Calculated properties

We ran DFT (PBEsol) on YbNiC2 (Amm2) and found that its volume is 11.6 Å³/atom.
We ran r2SCAN-L on Zr6RuSi2 (P-62m) and found that its volume is 19.8 Å³/atom.
We ran DFT (PBEsol) on Ba4S3O (P-43m, no. 215) and found that its volume is 36.9 Å³/atom.
We ran r2SCAN meta-GGA on ordered Ba0.5Sr1.5LaO3 (C2, no. 5) and found that its volume is 17.7 Å³/atom.
When Au3Ge (P63/mmc, no. 194) is calculated with PET-MAD-S 1.6 (machine-learned potential), the volume is 17.8 Å³/atom.
When Mg3Au2Zn2 (Cmmm, no. 65) is calculated with PET-MAD-S 1.6 (machine-learned potential), the volume is 17.1 Å³/atom.
We ran DFT (PBEsol) on NbV4Fe5 (P4/mmm, no. 123) and found that its volume is 11.8 Å³/atom.
We ran PET-OMat-S (machine-learned potential) on AgCu6 (Immm, no. 71) and found that its volume is 12.7 Å³/atom.
When ordered Rb0.5K0.5CdAs (P-3m1, no. 164) is calculated with DFT (PBEsol), the volume is 30.3 Å³/atom.
When BaSc2As2 (I4/mmm, no. 139) is calculated with r2SCAN meta-GGA, the volume is 27.2 Å³/atom.
When Al2SSe2 (Imm2, no. 44) is calculated with DFT (PBEsol), the volume is 23.6 Å³/atom.
When Zr3Hf2TiPd6 (Cmmm, no. 65) is calculated with HSE06 hybrid DFT, the volume is 18.1 Å³/atom.
As measured, Pd2B (Pnnm) has a volume of 12.47 Å³/atom (diffraction). When Pd2B (Pnnm) is calculated with r2SCAN meta-GGA, the volume is 12.7 Å³/atom.
We ran r2SCAN meta-GGA on Ga2STe2 (Imm2, no. 44) and found that its volume is 29.2 Å³/atom.
In experiments on NbO2 (I41/a), the volume is 11.68 Å³/atom (diffraction). We ran r2SCAN meta-GGA on NbO2 (P-1) and found that its volume is 12.7 Å³/atom.
We ran BLYP on ordered CdTe0.75Se0.25 (P-43m, no. 215) and found that its volume is 36.1 Å³/atom.